r²SCAN run on NaSrSb [P-62m, no. 189] finished: V/N = 31.9 A^3/atom
r2SCAN+rVV10 run on PbB2O3F2 [C2/m, no. 12] finished: V/N = 10.8 A^3/atom
HSE run on lanthanum lutetium oxide (LaLuO3) [P21/m, no. 11] finished: V/N = 14.5 A^3/atom
GGA-PBE run on D022 TaGa3 finished: V/N = 16.1 A^3/atom [lab value: volume = 16.05 Å³/atom (diffraction)]
GGA-PBE run on U2GeN2 [P-3m1, no. 164] finished: V/N = 17.2 A^3/atom
r²SCAN run on MnNiGa [P4/nmm, no. 129] finished: V/N = 13.9 A^3/atom
r2SCAN+U run on MnVReO7 [R3, no. 146] finished: V/N = 18.9 A^3/atom
r2SCAN+U run on FeV3O9 [C2/c, no. 15] finished: V/N = 15.3 A^3/atom
r2SCAN+U run on Cs2CoAlO4 [C2, no. 5] finished: V/N = 17.4 A^3/atom
r2SCAN+D4 run on (POCl3)(Cl2) [Cm, no. 8] finished: V/N = 28.0 A^3/atom
r2SCAN+rVV10 run on YAgSe2 [P-421m, no. 113] finished: V/N = 24.2 A^3/atom
r2SCAN+rVV10 run on elpasolite cesium sodium gadolinium chloride finished: V/N = 30.6 A^3/atom
r²SCAN run on K2InH2(BH4) [P21/c] finished: V/N = 16.9 A^3/atom
r²SCAN run on TiZn [Fd-3m, no. 227] finished: V/N = 15.8 A^3/atom
r²SCAN run on RbMo3S3 [P63/m] finished: V/N = 22.7 A^3/atom
r2SCAN+U run on Sr4MnO5 [I4/m] finished: V/N = 15.9 A^3/atom
GGA-PBE run on scheelite-type calcium selenate finished: V/N = 12.9 A^3/atom
r2SCAN+rVV10 run on BeFe4S5 [P4/n, no. 85] finished: V/N = 18.1 A^3/atom
r²SCAN run on Zn4AlSbTe4 [I-4, no. 82] finished: V/N = 28.9 A^3/atom
r2SCAN+D4 run on PtCOI2 [P-1, no. 2] finished: V/N = 30.0 A^3/atom
GGA-PBE run on Hg2GeO4 [Fddd, no. 70] finished: V/N = 16.4 A^3/atom [lab value: volume = 14.35 Å³/atom (diffraction)]
r²SCAN run on LaAsBr6 [P3, no. 143] finished: V/N = 35.8 A^3/atom
GGA-PBE run on CaCo2Ge2 [I4/mmm, no. 139] finished: V/N = 16.4 A^3/atom
PBE+D3 run on silver carbonate (Ag2CO3) [P3, no. 143] finished: V/N = 13.1 A^3/atom [lab value: Ag2CO3 (P21/m): volume = 12.57 Å³/atom (diffraction)]
r²SCAN run on chromium(III) telluride (Cr2Te3) [P-31c, no. 163] finished: V/N = 25.7 A^3/atom [lab value: volume = 24.27 Å³/atom (diffraction)]
GGA-PBE run on Pd13Ga5 [C2/m, no. 12] finished: V/N = 15.1 A^3/atom
r2SCAN+U run on double perovskite La2NiTiO6 finished: V/N = 12.2 A^3/atom
r²SCAN run on LaTiTaO6 [P-31c] finished: V/N = 13.5 A^3/atom
r²SCAN run on Li2MnNiP2 [P4/nmm, no. 129] finished: V/N = 14.9 A^3/atom
r²SCAN run on Ni3Fe2TiO8 [R-3m] finished: V/N = 10.2 A^3/atom
GGA-PBE run on lithium manganese silicate (Li2MnSiO4) [Pc, no. 7] finished: V/N = 10.9 A^3/atom [lab value: Li2MnSiO4 (Pmn21): volume = 10.52 Å³/atom (295 K, diffraction)]
GGA-PBE run on Fe3Ir [P63/mmc, no. 194] finished: V/N = 12.1 A^3/atom